Computed values

With the RPA on formation and cohesion (on r2SCAN's orbitals), we obtain for Li6MoN4 (P42/nmc) a cohesive energy by the RPA of 3.86 eV per atom and a formation energy by the RPA of -0.764 eV per atom.
When BaSi (Cmcm) is measured, the formation enthalpy is -100 kJ/mol, or -0.519 eV per atom (give or take 0.03, by Knudsen effusion). With the RPA on formation and cohesion (on r2SCAN's orbitals), we obtain for barium monosilicide (BaSi) (Cmcm) a cohesive energy by the RPA of 3.62 eV per atom and a formation energy by the RPA of -0.49 eV per atom.
Calculations on TaPt2 (Cmcm) with the RPA on formation and cohesion (on r2SCAN's orbitals) yield a cohesive energy by the RPA of 7.21 eV per atom and a formation energy by the RPA of -0.804 eV per atom.
With the RPA on formation and cohesion (on r2SCAN's orbitals), we obtain for Mg4Pd3 (R-3) a cohesive energy by the RPA of 2.94 eV per atom and a formation energy by the RPA of -0.62 eV per atom.
With the RPA on formation and cohesion (on r2SCAN's orbitals), we obtain for HfMnNi4 (F-43m) a cohesive energy by the RPA of 4.67 eV per atom.
With the RPA on formation and cohesion (on r2SCAN's orbitals), we obtain for ordered Ba1.5Ca0.5PCl (Cm) a cohesive energy by the RPA of 3.88 eV per atom and a formation energy by the RPA of -1.89 eV per atom.
Calculations on YHgIn (P63mc) with the RPA on formation and cohesion (on r2SCAN's orbitals) yield a cohesive energy by the RPA of 2.98 eV per atom and a formation energy by the RPA of -0.603 eV per atom.
Calculations on Ca2Mg(CO3)3 (P31c) with the RPA on formation and cohesion (on r2SCAN's orbitals) yield a cohesive energy by the RPA of 5.56 eV per atom and a formation energy by the RPA of -2.36 eV per atom.
With the RPA on formation and cohesion (on r2SCAN's orbitals), we obtain for dihafnium nitride (Hf2N) (P42/mnm) a cohesive energy by the RPA of 7.04 eV per atom and a formation energy by the RPA of -1.22 eV per atom.
With the RPA on formation and cohesion (on r2SCAN's orbitals), we obtain for Ir4ZnB3 (Pmmm) a cohesive energy by the RPA of 6.11 eV per atom and a formation energy by the RPA of -0.246 eV per atom.
With the RPA on formation and cohesion (on r2SCAN's orbitals), we obtain for CuInSnS4 (Imma) a cohesive energy by the RPA of 3.47 eV per atom.
With the RPA on formation and cohesion (on r2SCAN's orbitals), we obtain for LiGaSi2O6 (C2/c) a cohesive energy by the RPA of 5.54 eV per atom and a formation energy by the RPA of -2.76 eV per atom.
With the RPA on formation and cohesion (on r2SCAN's orbitals), we obtain for tetragonal TiRh a cohesive energy by the RPA of 5.86 eV per atom.
With the RPA on formation and cohesion (on r2SCAN's orbitals), we obtain for Sb2TeBr (R-3m) a cohesive energy by the RPA of 2.46 eV per atom and a formation energy by the RPA of -0.24 eV per atom.
Calculations on MgSn2O5 (Cmcm) with the RPA on formation and cohesion (on r2SCAN's orbitals) yield a cohesive energy by the RPA of 4.70 eV per atom.
With the RPA on formation and cohesion (on r2SCAN's orbitals), we obtain for BaZn (Pm-3m) a cohesive energy by the RPA of 1.64 eV per atom and a formation energy by the RPA of -0.187 eV per atom.
Calculations on ScCu4Sn (F-43m) with the RPA on formation and cohesion (on r2SCAN's orbitals) yield a cohesive energy by the RPA of 3.61 eV per atom.
Calculations on Bi6MoO12 (R-3) with the RPA on formation and cohesion (on r2SCAN's orbitals) yield a cohesive energy by the RPA of 4.13 eV per atom and a formation energy by the RPA of -1.45 eV per atom.
With the RPA on formation and cohesion (on r2SCAN's orbitals), we obtain for HfFe4As2 (P42/mnm) a cohesive energy by the RPA of 4.44 eV per atom.
With the RPA on formation and cohesion (on r2SCAN's orbitals), we obtain for CaIn (I4/mmm) a cohesive energy by the RPA of 2.46 eV per atom.
Calculations on HfMnFe4 (F-43m) with the RPA on formation and cohesion (on r2SCAN's orbitals) yield a cohesive energy by the RPA of 4.44 eV per atom.
With the RPA on formation and cohesion (on r2SCAN's orbitals), we obtain for SrCa2P2 (P-3m1) a cohesive energy by the RPA of 3.56 eV per atom and a formation energy by the RPA of -1.29 eV per atom.
Calculations on orthorhombic silicon diphosphide (Pbam) with the RPA on formation and cohesion (on r2SCAN's orbitals) yield a cohesive energy by the RPA of 3.87 eV per atom and a formation energy by the RPA of -0.15 eV per atom.
With the RPA on formation and cohesion (on r2SCAN's orbitals), we obtain for diarsenic pentasulfide (As2S5) (P-1) a cohesive energy by the RPA of 2.78 eV per atom.
With the RPA on formation and cohesion (on r2SCAN's orbitals), we obtain for LiTcO4 (I-4) a cohesive energy by the RPA of 4.62 eV per atom and a formation energy by the RPA of -1.589 eV per atom.
Calculations on CuMg2InSe4 (Cm) with the RPA on formation and cohesion (on r2SCAN's orbitals) yield a cohesive energy by the RPA of 3.25 eV per atom and a formation energy by the RPA of -1.007 eV per atom.
With the RPA on formation and cohesion (on r2SCAN's orbitals), we obtain for Ga2GeO5 (Pnnm) a cohesive energy by the RPA of 4.73 eV per atom and a formation energy by the RPA of -2.03 eV per atom.
Calculations on Sc2ZnS (Cmcm) with the RPA on formation and cohesion (on r2SCAN's orbitals) yield a cohesive energy by the RPA of 4.11 eV per atom and a formation energy by the RPA of -1.18 eV per atom.
Calculations on Ca3Pt4Ge4 (Immm) with the RPA on formation and cohesion (on r2SCAN's orbitals) yield a cohesive energy by the RPA of 4.66 eV per atom and a formation energy by the RPA of -0.80 eV per atom.
Calculations on Ba4Cd (I4/mmm) with the RPA on formation and cohesion (on r2SCAN's orbitals) yield a cohesive energy by the RPA of 1.74 eV per atom and a formation energy by the RPA of -0.105 eV per atom.
In experiments on Al4C3 (R-3m), the formation enthalpy is -209 kJ/mol (298 K). With the RPA on formation and cohesion (on r2SCAN's orbitals), we obtain for rhombohedral tetraaluminium tricarbide a cohesive energy by the RPA of 5.19 eV per atom and a formation energy by the RPA of -0.30 eV per atom.
Calculations on Fe12As5 (R32) with the RPA on formation and cohesion (on r2SCAN's orbitals) yield a cohesive energy by the RPA of 3.90 eV per atom.